crystal	space group	case	theory	remark	result	observed
manganese tetraboride (MnB4)	Immm	-	SevenNet-l3i5 (machine-learned potential)	-	mean atomic volume 7.4 Å³/atom	MnB4 (C2/m): volume 7.33 Å³/atom (diffraction)
CaCrS2	P4/nmm	-	DFT (PBEsol)	-	mean atomic volume 20.2 Å³/atom	-
Sc2SeO5	Aem2	-	r²SCAN+D3(BJ)	-	calculated min. direct gap 4.027 eV	-
Mg4ZnSSe4	P1	-1% uniaxial strain along [001]	PET-MAD-S 1.6+D3(BJ) (machine-learned potential)	-	mean atomic volume 24.3 Å³/atom	-
tetragonal CsO2	I4/mmm	+1.2% biaxial strain in the (001) plane	LAK	doubtful: the average over energy may be far from the value at the Fermi level itself, and can even change the other way	density of states N(E) averaged over approximately E_F ± 0.2 eV 2.287 states/eV per atom	-
K2Zr2O5	C2/m	-	B3LYP	-	calculated band gap E_g 5.60 eV	-
Ta2VSiC4	P3m1	-	PET-OMat-S (machine-learned potential)	-	ΔE_f 0.04 eV/atom	-
Ca3WO6	P21/c	-1.2% uniaxial strain along [100]	DFT (r2SCAN)	-	distance from tungsten to the furthest atom in its first coordination sphere 1.941 Å; mean ε_trans 0.343 %	-
InAl5As3P3	P3m1	-	MS1	-	calculated min. direct gap 1.704 eV	-
Ir5CoAl4	P4/mmm	-	DFT-LDA	-	mean atomic volume 13.0 Å³/atom	-
Cr3NiP4	P-1	-	DFT (r2SCAN)	not the ground state	magnetic moment per atom 0.47 μB per atom	-
CdZn5Se2Te4	P3m1	on the lattice of MgZn5Se2Te4	MVS	-	electron effective mass 0.26 m0	-
Ta2GaCl6	C2/m	-	rev-vdW-DF2	-	mean atomic volume 23.1 Å³/atom	-
ZrSi5N8	I-4	-	DFT (PBEsol)	-	static dielectric constant ε_0 16.4	-
LaMoN3	Ama2	-	hybrid DFT (HSE06)	-	calculated band gap E_g 1.84 eV	-
UH2O4	Cmce	+3% biaxial strain in the (100) plane	SevenNet-l3i5 (machine-learned potential)	-	energy relative to the unstrained structure 4.386 meV/atom; average in-plane stress (σ_xx + σ_yy)/2 (tensile > 0) 1.795 GPa	-